First-principles data

Co2Ag3Al3 in P4/mmm, No. 123, P = 2.5 GPa
functional: HSE06
density of states within about 0.2 eV of the Fermi energy: 0.227 states/eV per atom
spin polarization near the Fermi level: -5.99 %
maximum spin magnetic moment on a single atom: 1.561 Bohr magnetons

epsilon-dititanium nitride, under +3% shear between [110] and [001]
functional: PBEsol
density of states within about 0.2 eV of the Fermi energy: 0.479 states/eV per atom
E_strained − E_unstrained: 5.061 meV per atom
τ: 4.472 GPa

bismuth monotelluride in Fm-3m, No. 225
functional: LDA
remark: doubtful
density of states within about 0.2 eV of the Fermi energy: 0.763 states/eV per atom

Zr4O2SbS in P-6m2, No. 187
functional: r2SCAN
density of states within about 0.2 eV of the Fermi energy: 0.478 states/eV per atom

MgZr4InC2 in P-6m2, No. 187
functional: TPSS
density of states within about 0.2 eV of the Fermi energy: 0.610 states/eV per atom

HfMoTa2Si4 in Pmmm, No. 47
functional: rMS-RPBEl
density of states within about 0.2 eV of the Fermi energy: 0.460 states/eV per atom

Ti2Zr2O in P4/mmm, +1.6% biaxial strain in the (110) plane
functional: WC
density of states within about 0.2 eV of the Fermi energy: 1.101 states/eV per atom

SnPt2STe4Se in Cm, No. 8, under +3% shear between [001] and [010]
functional: r2SCAN+D3(BJ)
density of states within about 0.2 eV of the Fermi energy: 0.157 states/eV per atom
E_strained − E_unstrained: 0.800 meV per atom
τ: 0.330 GPa

LuTl3 in Pm-3m
functional: LDA+SOC
remark: doubtful
density of states within about 0.2 eV of the Fermi energy: 0.496 states/eV per atom

CaMgAg2Au3 in C2, No. 5
functional: HSE06
remark: doubtful
density of states within about 0.2 eV of the Fermi energy: 0.310 states/eV per atom

UGa2 in P6/mmm
functional: PBEsol
remark: doubtful: the cell's symmetry or starting geometry may have kept it from a lower structure
density of states within about 0.2 eV of the Fermi energy: 1.404 states/eV per atom
average Fermi velocity: 2.423 10⁵ m/s
spin polarization near the Fermi level: 25.21 %
maximum spin magnetic moment on a single atom: 1.720 Bohr magnetons
experiment: ordered moment = 3 μB (for U, give or take 0.2, by neutron diffraction, on a powder)

Mn2AlZn in P4/mmm, No. 123
functional: HSE06
density of states within about 0.2 eV of the Fermi energy: 0.259 states/eV per atom
spin polarization near the Fermi level: -19.59 %
maximum spin magnetic moment on a single atom: 4.194 Bohr magnetons

ordered Zr0.75Ti0.25As in P3m1, No. 156, P = 7.5 GPa
functional: HSE12
density of states within about 0.2 eV of the Fermi energy: 0.232 states/eV per atom

YRu in Pm-3m, No. 221, uniaxially strained by -0.75% along [111]
functional: MN12-SX
density of states within about 0.2 eV of the Fermi energy: 0.457 states/eV per atom
average Fermi velocity: 9.936 10⁵ m/s

WRu3 in Imm2, No. 44, uniaxially strained by -1.5% along [001]
functional: PBEsol
density of states within about 0.2 eV of the Fermi energy: 0.793 states/eV per atom
average Fermi velocity: 4.885 10⁵ m/s
E_strained − E_unstrained: 4.742 meV per atom
uniaxial stress (tension positive): -7.164 GPa

Ti3S5Se in R3, No. 146
functional: rev-vdW-DF2
density of states within about 0.2 eV of the Fermi energy: 0.205 states/eV per atom

Mn4FePtNi4 in P4mm, No. 99, biaxial ε_∥ = +0.8%, (001) plane
functional: r2SCAN
density of states within about 0.2 eV of the Fermi energy: 0.574 states/eV per atom
spin polarization near the Fermi level: -52.30 %
maximum spin magnetic moment on a single atom: 3.740 Bohr magnetons

ordered Ge1.5Si1.5C in Pmm2, No. 25, uniaxially strained by -3.6% along [001]
functional: PBEsol
density of states within about 0.2 eV of the Fermi energy: 0.050 states/eV per atom
E_strained − E_unstrained: 9.240 meV per atom
uniaxial stress (tension positive): -5.051 GPa

H2Mn2O3 in P-3m1, No. 164, using the H2Zn2O3 cell parameters
functional: rev-vdW-DF2
density of states within about 0.2 eV of the Fermi energy: 0.365 states/eV per atom
spin polarization near the Fermi level: 49.26 %
stiffness matrix element C11: 124.0 GPa
stiffness matrix element C12: 64.92 GPa
stiffness matrix element C13: 26.82 GPa
stiffness matrix element C33: 121.9 GPa

CoCuO4 in Cmmm, No. 65
functional: revTPSS
density of states within about 0.2 eV of the Fermi energy: 0.670 states/eV per atom
spin polarization near the Fermi level: -24.77 %
maximum spin magnetic moment on a single atom: 0.960 Bohr magnetons

YTaGe in P4/nmm
functional: HSE06
density of states within about 0.2 eV of the Fermi energy: 0.806 states/eV per atom
polycrystalline shear modulus in the Voigt-Reuss-Hill approximation: 54.46 GPa
E_VRH: 141.0 GPa
stiffness matrix element C11: 162.1 GPa
stiffness matrix element C12: 130.5 GPa
stiffness matrix element C13: 60.57 GPa

V6CO2 in P-31m, No. 162
functional: HISS
density of states within about 0.2 eV of the Fermi energy: 0.482 states/eV per atom

SbInPAs in R3m, No. 160, P = 4 GPa
functional: OFR2
density of states within about 0.2 eV of the Fermi energy: 0.217 states/eV per atom
average Fermi velocity: 5.445 10⁵ m/s

Si4C3Ge in Pm, No. 6, under +3.6% shear between [100] and [010]
functional: PBEsol
density of states within about 0.2 eV of the Fermi energy: 0.135 states/eV per atom
E_strained − E_unstrained: 4.961 meV per atom
τ: 3.523 GPa